{"compound": "VCoAg", "space_group": "Imm2", "system": "biaxial ε_∥ = +3%, (001) plane", "method": "PBE", "remark": "doubtful", "lattice constant a [Å]": 3.055, "lattice constant b [Å]": 3.211, "lattice constant c [Å]": 8.735, "density [g/cm³]": 8.440, "mean distance to the nearest neighbour [Å]": 2.512, "shortest distance from Co to its first shell of neighbours [Å]": 2.433}
{"compound": "Cu", "space_group": "Im-3m", "experiment": "Cu (Fm-3m): volume 11.50 Å³/atom (diffraction)", "method": "PBEsol", "volume [Å³ per atom]": 11.3}
{"compound": "HfVN2", "space_group": "P-6m2", "method": "PBEsol", "volume [Å³ per atom]": 9.9}
{"compound": "Mg₂CdZn₃O₆", "space_group": "Cm", "system": "under uniaxial strain of -1.5% in the [001] direction", "method": "PBEsol", "remark": "doubtful", "mean electronic relative permittivity": 4.484, "long-wavelength refractive index (mean over directions)": 2.118}
{"compound": "Sr₂HfTiO₆", "space_group": "I4/m", "method": "PBEsol", "lowest optical phonon at the zone centre (negative if imaginary) [cm⁻¹]": -26.46}
{"compound": "PbMgSSe", "space_group": "R3m", "system": "at 6 GPa", "method": "RPBE", "volume [Å³ per atom]": 26.3}
{"compound": "ZrPtS4", "space_group": "P2/m", "system": "+1% uniaxial strain along [001]", "method": "PBE+D3(BJ)", "remark": "without LO-TO splitting", "top optical phonon [cm⁻¹]": 338}
{"compound": "CsInClBr", "space_group": "P4mm", "method": "PBEsol", "lowest optical phonon at the zone centre (negative if imaginary) [cm⁻¹]": -34.83}
{"compound": "Pt2NiCu9", "space_group": "P4/mmm", "method": "optB86b-vdW", "remark": "doubtful: it includes the strain energy of another functional's geometry", "energy of formation [eV per atom]": -0.08}
{"compound": "KNbSe₃", "space_group": "R3m", "method": "r2SCAN", "energy of formation [eV per atom]": -0.97}
{"compound": "Ta₂MoCo₉", "space_group": "R3m", "method": "MACE-MPA-0 (machine-learned potential)", "volume [Å³ per atom]": 12.0}
{"compound": "Sr₂ZrRuO₆", "space_group": "P4/mmm", "method": "PBEsol", "remark": "not the ground state", "calculated band gap [eV]": 0.00}
{"compound": "BaGeF₆", "space_group": "R3̄m", "system": "biaxial ε_∥ = +1.6%, (0001) plane", "method": "MACE-MPA-0 (machine-learned potential)", "energy relative to the unstrained cell [meV/atom]": 2.129, "mean in-plane stress, positive in tension [GPa]": 1.375}
{"compound": "TaNb₃As₂P₂", "space_group": "Pmm2", "method": "r2SCAN", "remark": "without LO-TO splitting", "top optical phonon [cm⁻¹]": 378}
{"compound": "BaSrHfSnO₆", "space_group": "P4₂/mmc", "system": "biaxial ε_∥ = -1.5%, (001) plane", "method": "PBEsol", "lattice constant a [Å]": 5.716, "lattice constant c [Å]": 8.325, "density [g/cm³]": 7.546, "mean distance to the nearest neighbour [Å]": 2.200, "shortest distance from Hf to its first shell of neighbours [Å]": 2.023, "longest distance from Hf to its first shell of neighbours [Å]": 2.081}
{"compound": "NbSiO₄", "space_group": "Cmmm", "method": "PBE", "remark": "without LO-TO splitting", "top optical phonon [cm⁻¹]": 843}